PBE+D3 run on Ga4PAs2Sb in I-42m finished: average volume per atom = 24 A^3/atom
PBE run on B2 ruthenium aluminide finished: average volume per atom = 14 A^3/atom [experimental value: volume = 13.39 Å³/atom (diffraction)]
PBE run on K6NbSbSe8 in R3 finished: average volume per atom = 34 A^3/atom
LDA run on aluminum in I41/amd finished: average volume per atom = 18 A^3/atom [experimental value: Al (Fm-3m): volume = 16.60 Å³/atom (diffraction)]
PBEsol run on MgTiGeO5 in Amm2, +3% biaxial strain in the (100) plane finished: average volume per atom = 11 A^3/atom
PBE run on RuCo2NiSi8 in P2/m, -3.6% biaxial strain in the (100) plane finished: average volume per atom = 13 A^3/atom
r2SCAN+rVV10 run on ZrSnSSe3 in P3m1, -1.2% equibiaxial strain in (0001) finished: average volume per atom = 25 A^3/atom
PET-OMAD-S (machine-learned potential) run on Ti3Nb2CN4 in R3m, uniaxially strained by +2% along [0001] finished: average volume per atom = 10 A^3/atom
rev-vdW-DF2 run on antimony telluride in R-3m finished: average volume per atom = 34 A^3/atom [experimental value: volume = 31.97 Å³/atom (302 K, diffraction)]
revPBE run on AgCuBr2 in R3m, uniaxially strained by +1.5% along [0001] finished: average volume per atom = 29 A^3/atom
PBE+D3(BJ) run on Li2Ag3In3 in Cm, +3% equibiaxial strain in (001) finished: average volume per atom = 19 A^3/atom
PET-OMat-S (machine-learned potential) run on YGa2Al3N6 in P3m1 finished: average volume per atom = 12 A^3/atom
PET-MAD-S 1.6 (machine-learned potential) run on SrZn2Sb2 in P-3m1, at a pressure of 2 GPa finished: average volume per atom = 26 A^3/atom [experimental value: SrZn2Sb2 (P-3m1) at ambient pressure: volume = 27.06 Å³/atom (diffraction)]
PBEsol run on BaCuSnO4 in I4mm finished: average volume per atom = 14 A^3/atom
CHGNet 0.3.0 (machine-learned potential) run on RhCu in P-6m2, -2% equibiaxial strain in (0001) finished: average volume per atom = 13 A^3/atom
r2SCAN run on Na2CO3 in C2/m finished: average volume per atom = 11 A^3/atom [experimental value: volume = 11.56 Å³/atom (295 K, diffraction)]